{"formula": "BaCu2O2", "sg": "I41/amd", "xc": "Boltzmann equation in r²SCAN", "fraction of the phonon thermal conductivity carried by interband tunneling at room temperature (r2SCAN BTE) [%]": 11, "BTE-calculated mean phonon thermal conductivity κph at room temperature using the r²SCAN functional [W/m-K]": 2.89}
{"formula": "cubic Laves phase LuAl2", "xc": "PBEsol", "intrinsic (phonon-limited) resistivity along the easy transport direction at room temperature [μΩ·cm]": 24.39, "ratio of the resistivity along the least conductive direction to that along the most conductive": 1.00, "Ziman resistivity ρe-ph at T = 77 K [μΩ·cm]": 3.40, "temperature coefficient of the phonon-limited resistivity at room temperature [% per K]": 0.38, "Drude relaxation time at room temperature [fs]": 11.5, "plasma frequency (PBEsol) [eV]": 4.18}
{"formula": "Li6MgBr6Cl2", "sg": "Cm", "xc": "HSE06", "theoretical Eg^dir [eV]": 5.39}
{"formula": "Sn6SiO8", "sg": "F-43m", "expt.": "Sn6SiO8 (P63mc): volume 18.77 Å³/atom (diffraction)", "xc": "r2SCAN", "average volume per atom [Å3/atom]": 18.6}